Benchmark for Rb2SnAs2 (Ibam)

Volume
- calculated, HSE06: 37.11 Å³/atom
- calculated, PET-MAD-S 1.6 (machine-learned potential): 37.02 Å³/atom
- calculated, PBEsol: 35.84 Å³/atom
- calculated, r2SCAN+rVV10: 35.91 Å³/atom
- calculated, PET-OMat-S (machine-learned potential): 38.4 Å³/atom
- calculated, HSEsol: 35.64 Å³/atom
- calculated, PBE: 38.04 Å³/atom
- calculated, optB88-vdW: 37.41 Å³/atom
- calculated, r2SCAN: 36.87 Å³/atom
- expt.: 36.15 Å³/atom (diffraction)